Calculated properties

Calculations on ordered AgScS$_{1.5}$Se$_{0.5}$ [C2] (biaxial ε$_∥$ = -1%, (001) plane) with r2SCAN meta-GGA yield a maximum first-shell Se–neighbour separation r$_{max}$ of 2.686 Å and a relative change in the (001) interplanar spacing of 1.567 %. With DFT (PBEsol), we obtain for SrCaFe4Ge4 [Cmmm] a calculated bandgap of 0.00 eV. With DFT (PBEsol), we obtain for Ba3NiO4 [I4/mmm] (remark: doubtful) a directionally averaged hole effective mass (harmonic mean) of 2.460 m0. In experiments on unstrained TiAg (P4/mmm), the volume is 17.17 Å³/atom (diffraction). Calculations on TiAg [Pmma] (biaxial ε$_∥$ = +1.2%, (010) plane) with HSE03 yield an average volume per atom of 17.6 Å³/atom. With PBEsol+D3(BJ)-ATM, we obtain for KNaYScTe$_4$ [P2/m] a polycrystalline longitudinal sound velocity of 3.647 km/s, a transverse wave speed c$_T$ in a polycrystalline solid of 2.094 km/s and an elastic Debye temperature θ$_D$ of 223.1 K. With HSEsol, we obtain for NiPtSn2 [P-3m1] (remark: without LO-TO splitting) a highest Γ-point phonon frequency of 254 cm^-1. Calculations on SrGeO$_2$ [Pmmn] with MACE-MPA-0 (machine-learned potential) (remark: doubtful: it relaxed to a cell whose proportions differ from the given one's by over 8%) yield a lowest zone-center optical phonon frequency (negative if imaginary) of 51.41 cm^-1. Calculations on Mg2Ga3AlO8 [R3m] with PET-OMAD-S (machine-learned potential) yield a lowest zone-center optical phonon frequency (negative if imaginary) of 111.7 cm^-1, a lattice thermal conductivity at 300 K, averaged over x, y and z of 14.84 W/m-K, a phonon thermal conductivity κ$_{ph}$ in the plane normal to c at 300 K of 13.88 W/m-K, a κ$_L$ along the c axis at 300 K of 16.75 W/m-K and an average lattice thermal conductivity of the isotopically pure crystal at 300 K of 14.99 W/m-K. Calculations on Cu2Al3 [P-3m1] with optPBE-vdW yield an average DOS within approximately ±0.2 eV of the Fermi level of 0.297 states/eV per atom. With r2SCAN meta-GGA, we obtain for Mg$_3$ZnHg$_2$O$_6$ [Pm] an ω$_{max}$(Γ) of the simulation cell of 699.3 cm^-1 and a ΔE$_{mix}$ vs. R-3m Zn$_2$HgO$_3$ and R-3m Mg$_2$HgO$_3$ of -1.057 meV per atom. Calculations on ordered Cd$_{0.5}$Zn$_{0.5}$Sc [P4/mmm] with DFT (PBEsol) yield an average DOS within approximately ±0.4 eV of the Fermi level of 0.863 states/eV per atom and an ω$_{max}$(Γ) of the simulation cell of 226.3 cm^-1. Calculations on rock-salt ZrN (shear strain of +2.25% between the [001] and [110] directions) with MACE-MPA-0 (machine-learned potential) yield an E(ε) − E(0) of 1.982 meV per atom and a shear stress of 2.314 GPa.